the Pb2P2O7(001) surface (P-1) was studied in r2SCAN meta-GGA, where its χ (semilocal DFT) equals 2.24 eV and its ionization potential (semilocal DFT) equals 6.35 eV.
HfW (Cmmm) was studied in r2SCAN meta-GGA, where its ρ equals 16.55 g cm⁻³, its energy above the convex hull of competing phases equals 344 meV per atom, its cohesive energy per atom equals 6.95 eV per atom and its Fermi-level density of states equals 1.13 per eV per atom.
Within r²SCAN+rVV10, the (01-15) surface of Ca2Pd3Ge (R-3m) is found to have a surface energy of 1.23 J/m^2.
Os2Ir (Cmcm) was studied in r2SCAN meta-GGA, where its net magnetization equals 0.00 μB/atom.
Within r2SCAN meta-GGA, LuCoAl (Amm2) is found to have a charge-current spin polarization P_j (majority spin positive) of 0.00 %, a min. plasma freq. over all directions of 1.27 eV, a maximum plasma frequency over all directions of 1.87 eV, a ρλ product of 35.6 10⁻¹⁶ Ω m², a ρ_0λ along the optimal transport axis of 29.8 10⁻¹⁶ Ω m² and a ρ_0λ along the worst transport axis of 56.5 10⁻¹⁶ Ω m².
Within r2SCAN meta-GGA, Nb7Pt (R-3m) is found to have an E_f of -0.22 eV per atom.
Ba7SrPt8Te8O48 (P312) was studied in r²SCANh, where its V/N equals 15.2 Å³/atom.
Mg2MnWO6 (R3) was studied in r²SCAN+rVV10, where its V/N equals 10.7 Å³/atom.
Within HSE06 hybrid DFT, orthorhombic MgSiN2 is found to have a computed smallest valence-to-conduction band separation at the same k-point of 5.98 eV. Experimentally, MgSiN2 (Pna21) has a smallest direct gap of 6.35 eV (film, optical transmittance).
the CdZn31O16Se16(30-1) surface (C2) was studied in r2SCAN meta-GGA, where its surface energy equals 0.61 J/m^2.
Within r2SCAN meta-GGA, the Y2PtGa3(20-1) surface (Cm) is found to have a ΔE_ads of undissociated H2S at the r²SCAN level of -0.82 eV.
the Sc7Ga2Te2(010) surface (Imm2) was studied in r2SCAN meta-GGA, where its ΔE_ads of undissociated H2 at the r²SCAN level equals -0.26 eV.
Within HSE06 hybrid DFT, Zn32Ta15VO72 (P3) is found to have a computed band gap of 3.94 eV.
Pd15Sb (P4/mmm) was studied in r2SCAN meta-GGA, where its ρ equals 11.73 g cm⁻³, its energy above the convex hull of competing phases equals 4 meV per atom, its cohesive energy per atom equals 4.12 eV per atom and its Fermi-level density of states equals 1.40 per eV per atom.
MgBeSn2P4 (I-4) was studied in r²SCAN+rVV10, where its shear modulus equals 39 GPa and its E equals 99 GPa.
Within DFT-LDA, ZrTaN2 (P4/mmm) is found to have a shear modulus of 164 GPa and an E of 423 GPa.
Within r2SCAN meta-GGA, GdNi2Ga (Pnma) is found to have a shear modulus of 36 GPa and an E of 97 GPa.
Yb4Bi3 (I-43d) was studied in r²SCAN+rVV10, where its V/N equals 29.9 Å³/atom.
the D022 NbNi3(112) surface (non-spin-polarized) was studied in r2SCAN meta-GGA, where its workfunction equals 4.80 eV.
the Ti4C3(20-1) surface (C2/m) was studied in RPBE, where its ΔE_H (RPBE) equals -0.90 eV, its ΔE_N (RPBE) equals -1.23 eV and its RPBE adsorption energy difference E_ads(H) − E_ads(N) equals 0.329 eV.
RbSmO2 (R-3m) was studied in r2SCAN meta-GGA, where its V/N equals 18.2 Å³/atom. As measured, it has a volume of 18.23 Å³/atom (diffraction).
Hf3Ir5B2 (P4/mbm) was studied in r²SCAN+rVV10, where its V/N equals 14.3 Å³/atom. Experiment gives it a volume of 14.25 Å³/atom (diffraction).
Within r²SCAN+U, Fe2Te4O11 (P21/c) is found to have a shear modulus of 31 GPa and an E of 73 GPa.
Within r2SCAN meta-GGA, an In_i center in Ni5B2 (C2/c) (remark: with the framework broken) is found to have a binding energy of an extra indium atom to the host lattice of -3.85 eV.